Simulation summary

formula & symmetry & system & theory & remark & result & experiment \\
\hline
rhombohedral YSc$_6$InN$_8$ & R3m, #160 & neutral nitrogen monovacancy (site 6 of 8), 48-atom simulation cell, with respect to the elemental phases & BEEF-vdW & doubtful: it includes the strain energy of another functional's geometry & E$_{form}$ 1.55 eV & - \\
2H-NbSe$_2$ & - & phosphorus-on-selenium substitution, 1 out of 16 & r²SCAN+D3(BJ) & - & a-axis length 3.492 Å; c-axis length 12.46 Å; mean distance between the dopant and its 3 nearest neighbours 2.445 Å; ΔV/V (per-atom volumes) 1.014 % & - \\
monoclinic YNbO$_4$ & - & hydrogen-on-oxygen substitution (4-fold site), 1 out of 16 & LDA & doubtful: it includes the strain energy of another functional's geometry & substitutional energy 5.80 eV & - \\
monoclinic HfZr$_2$TiS$_2$O$_6$ & C2, #5 & - & SevenNet-l3i5 (machine-learned potential) & - & highest phonon frequency at q = 0 for the cell used in the calculation 747.5 cm⁻¹ & - \\
ScSbSeTe2 & P1 & neutral Sc vacancy (site 3 of 3), 30-atom cell, from the pure elements & r²SCAN+D3(BJ) & doubtful: the cell, or its vacuum, may be too small for this result & E$_{form}$ 5.12 eV & - \\
orthorhombic Sc$_2$Zn & Pnma, #62 & (100) slab, 12.3 Å thin film & r2SCAN & - & workfunction 2.93 eV & - \\
Ti2VGe6 & C222 & (001) surface, 13.4 Å film & PET-OMat-S (machine-learned potential) & - & surface energy per unit area 1.22 J m⁻² & - \\
trigonal YPt$_2$B & P3$_2$12, #153 & cobalt-on-platinum substitution, 1 out of 18 & r2SCAN & - & a-axis length 5.313 Å; c-axis length 7.882 Å; mean distance between the dopant and its 2 nearest neighbours 1.929 Å; ΔV/V (per-atom volumes) -1.107 % & - \\
Hf$_2$CSe MAX phase & - & (11-20) slab, 5.1 Å thin film & HSEsol & - & computed E$_g$ 0.00 eV & - \\
orthorhombic SrIrIn$_2$Ga$_2$ & Pmma, #51 & (001) slab, 7.3 Å thin film & HSE06 & - & workfunction 3.12 eV & - \\
cesium magnesium bromide & P6_3/mmc, #194 & - & HISS & - & computed E$_g$ 5.90 eV & - \\
rhombohedral GaGeSe & R-3m, #166 & - & HSE06+D3 & - & a-axis length 3.873 Å; c-axis length 33.99 Å; density 4.995 g/cm^3; average distance from each atom to its closest neighbor 2.440 Å; average interlayer spacing 11.33 Å & - \\
monoclinic Bi$_2$Sb$_2$S$_3$Te$_3$ & P2/m, #10 & nanosheet, 2-layer-thick film & rVV10 & doubtful: the gap is so narrow that the bands may be inverted & directional harmonic mean hole mass ⟨1/m$_h$*⟩⁻¹ 0.250 mₑ & - \\
monoclinic Ti$_3$GeO$_8$ & P2, #3 & phosphorus-on-oxygen substitution (site 4 of 4), 1 out of 32 & r²SCAN+D3(BJ)-ATM & - & computed largest spacing between adjacent energy levels near the Fermi level 1.173 eV; computed HOMO-LUMO gap 0.000 eV & - \\
hexagonal MnFeSi & P-62m, #189 & - & r2SCAN & - & electronic density of states near the Fermi level (within about 0.4 eV) 0.570 states/eV per atom; electron spin polarization in an energy window around E$_F$ -51.83 %; largest local spin magnetic moment μ$_{spin}$ 3.231 μ_B & - \\
rock-salt SrS & - & - & vdW-DF & - & atomic volume 29.0 Å3/atom & volume 27.26 Å³/atom (diffraction) \\
bcc W & - & - & HSE03 & - & electronic density of states near the Fermi level (within about 0.4 eV) 0.365 states/eV per atom & - \\
tetragonal Hf$_5$CuZn$_4$ & P4/mmm, #123 & - & r²SCAN+SOC & - & electronic density of states near the Fermi level (within about 0.4 eV) 0.624 states/eV per atom & - \\
CuHgF5 & P-1 & Br substituting for F (next to 2 Cu), 1 in 20 & r2SCAN & doubtful: it includes the strain energy of another functional's geometry & substitutional energy 2.04 eV & - \\
Ti2RhN & R-3m & (11-20) surface, 8.7 Å film & HSE06 & - & electronic density of states near the Fermi level (within about 0.2 eV) 0.613 states/eV per atom & - \\
LaAu2Ag2 & I4/mmm & (100) surface, 6.0 Å film & PBEsol & - & workfunction 3.66 eV & - \\
MgPd8 & I4/mmm & - & PET-OMAD-S (machine-learned potential) & - & ΔE$_f$ -0.22 eV per atom & - \\
tetragonal ordered Cd$_{0.5}$Hg$_{0.5}$Te & I-42d, #122 & - & LDA & - & computed HOMO-LUMO gap 0.033 eV & - \\
tetragonal V$_8$Rh & I4/mmm, #139 & titanium-on-vanadium substitution (next to 8 V), 1 out of 24 & HISS & - & electronic density of states near the Fermi level (within about 0.4 eV) 0.731 states/eV per atom & - \\